Calculated properties

Q: What does r2SCAN+D3(BJ) give for V3Zn6Al2Ga (C2/m) (at 6 GPa)?
A: The theoretical energy gap is 0.00 eV.

Q: What does HSE06 hybrid DFT give for MgCdZn2Te3S (Cm)?
A: The theoretical energy gap is 1.91 eV.

Q: What does HSE06 hybrid DFT give for half-Heusler LiMgAs?
A: The theoretical energy gap is 1.96 eV.

Task: estimate the PBEsol+D3(BJ) result for SnSiO4 (I-4).
Answer: theoretical energy gap 3.28 eV

Task: estimate the vdW-DF result for PBiO5 (C2/c).
Answer: theoretical energy gap 0.55 eV

Q: What does HSE03+SOC give for PtZn3 (I4/mmm)?
A: The theoretical energy gap is 0.00 eV.

Task: estimate the HSEsol result for ZnIn2O4 (zinc indate) (R3m).
Answer: theoretical energy gap 2.10 eV

Task: estimate the r2SCAN+D3(BJ) result for LuNbO4 (lutetium orthoniobate) (P2/c).
Answer: theoretical energy gap 3.84 eV

Task: estimate the WC result for bct elemental silicon (I4/mmm) (+0.75% uniaxial strain along [001]).
Answer: theoretical energy gap 0.18 eV
Experimentally, unstrained Si (diamond, Fd-3m) has a band gap of 1.14 eV (298 K).

Q: What does DFT (PBEsol) give for Cs2KTlCl6 (Fm-3m)?
A: The theoretical energy gap is 2.50 eV.

Task: estimate the GW (G0W0@HSE06) result for diamond (carbon).
Answer: theoretical energy gap 5.90 eV
When C (Fd-3m) is measured, the band gap is 5.47 eV (diamond).

Task: estimate the DFT (PBEsol) result for double perovskite cesium sodium indium chloride (on the lattice of Cs2AgInCl6).
Answer: theoretical energy gap 3.15 eV
Experimentally, unstrained Cs2NaInCl6 (Fm-3m) has an optical gap of 4.9 eV (powder, UV-vis absorption).

Task: estimate the N12-SX result for CdZnIn4O8 (R3m).
Answer: theoretical energy gap 2.14 eV

Q: What does HSE06 hybrid DFT give for KRb4CuO2Se (P4/mmm)?
A: The theoretical energy gap is 2.24 eV.

Task: estimate the ωB97X result for Pb2Zn2S3Se (P3m1).
Answer: theoretical energy gap 5.55 eV

Task: estimate the GW (G0W0@r2SCAN) result for Sn2ClF5 (I4mm).
Answer: theoretical energy gap 5.03 eV